compound, space group, case, theory, remark, result, experiment
D019 Mn3Ga, -, "Na_Mn, 1-in-18 replacement", r2SCAN, not the ground state, substitution energy 1.40 eV, -
CuAg3O4, "Fmmm, #69", -, r2SCAN, -, atomic volume 13.6 Å^3/atom, -
CrWN2, "Cm, #8", "vanadium dopant on a Cr site, 1-in-8 replacement", PBEsol, -, cell length a 4.913 angstrom; b lattice parameter 2.860 angstrom; c 5.525 angstrom; mean distance between the dopant and its 6 nearest neighbours 2.104 angstrom; ΔV_atom/V_atom -0.170 %, -
Sc3As2, "Pnma, #62", -, r2SCAN, -, cell length a 7.141 angstrom; b lattice parameter 3.878 angstrom; c 14.77 angstrom, "a = 7.142, b = 3.87, c = 14.707 Å (cell quoted from ICSD 611359, on the paper's own axes)"
Nb2Co3Al (10-10), "P63/mmc, #194", thickness t = 4.2 Å, HSE06, -, average DOS within approximately ±0.2 eV of the Fermi level 0.490 states/eV per atom, -
BaSr3Bi2S, I4mm, -, PBEsol, -, atomic volume 37.8 Å^3/atom, -
Cd6ZnS2Se5, "R3m, #160", "neutral Va_Cd (site 1 of 6), 42-atom supercell, referenced to the pure elements", HSE06, doubtful: it includes the strain energy of another functional's geometry, defect formation enthalpy ΔH_f 4.36 eV, -
Cu2TlAlSe4, "I-42m, #121", "Cd_Cu, 1-in-8 replacement", LDA, -, theoretical maximum bandgap in the neighbourhood of the Fermi energy 0.675 eV; theoretical HOMO-LUMO gap 0.000 eV, -
YPtP (11-20), "P-6m2, #187", thickness t = 12.2 Å, HSE06, -, theoretical energy band gap 0.00 eV, -
double perovskite MgLa2HfO6, -, "S_O (site 1 of 3), 1-in-24 replacement", r²SCAN+rVV10, -, theoretical maximum bandgap in the neighbourhood of the Fermi energy 4.432 eV; theoretical HOMO-LUMO gap 4.432 eV, -
NiAs-type PtSn, "P63/mmc, #194", "Y_Pt, 1-in-16 replacement", r²SCAN+SOC, doubtful: it includes the strain energy of another functional's geometry, substitution energy 1.29 eV, -
LaPdAgSn2 (100), "P4/nmm, #129", thickness t = 4.6 Å, HISS, -, average DOS within approximately ±0.2 eV of the Fermi level 0.567 states/eV per atom, -
ScZr2Zn5, I4/mmm, -, PET-MAD-S 1.6 (machine-learned potential), -, second-order elastic constant C44 51.44 GPa; isotropic Poisson ratio (VRH) 0.328; v_L (polycrystal) 4.359 km s⁻¹; polycrystalline shear wave velocity 2.208 km s⁻¹; elastic-constant Debye temperature T_D 285.5 K, -
IrRh2, I41/amd, "(001) surface, 17.1 Å film", r2SCAN, -, surface energy per unit area 3.00 J/m2, -
Zr5Cu2Al, I4/mmm, -, BEEF-vdW, -, average DOS within approximately ±0.2 eV of the Fermi level 0.805 states/eV per atom, -
Cs2ScAgF6, "Fm-3m, #225", "neutral Va_Ag, 40-atom supercell, referenced to the pure elements", MS0, doubtful: it includes the strain energy of another functional's geometry, defect formation enthalpy ΔH_f 1.16 eV, -
Ba3SnN, Pm-3m, -, r²SCAN+SOC, -, average DOS within approximately ±0.4 eV of the Fermi level 1.121 states/eV per atom, -
CuGe2As3, Cc, -, HSEsol, -, atomic volume 21.4 Å^3/atom, -
SrThCl6, "R-3, #148", -, PBEsol, -, cell length a 6.770 angstrom; c 19.29 angstrom; density ρ 3.463 g/cm3; average nearest-neighbour interatomic distance 2.699 angstrom; closest atom–atom distance 2.673 angstrom, -
UPtGa, "P-62m, #189", "Si_Ga, 16.7% Si substitution", HSE06, -, average DOS within approximately ±0.4 eV of the Fermi level 0.355 states/eV per atom; spin polarisation near the Fermi level 12.43 %; M_tot per cell 14.23 μ_B; maximum site-projected spin moment 2.063 μ_B, -
YbZn2As2 (11-20), "P-3m1, #164", thickness t = 8.3 Å, r2SCAN, -, CBM depth below vacuum 3.14 eV, -
Cs3CuF6, P-1, "Cl substituting for F (site 3 of 3), 1 in 18", PBEsol, -, substitution energy 1.66 eV, -
Y3PdCu2 (110), "P4/mmm, #123", thickness t = 4.9 Å, r2SCAN, -, surface energy per unit area 1.08 J/m2, -
ferric oxide (Fe2O3), "R-3c, #167", "P_O, 1-in-24 replacement", PBEsol, doubtful, substitution energy 4.15 eV, -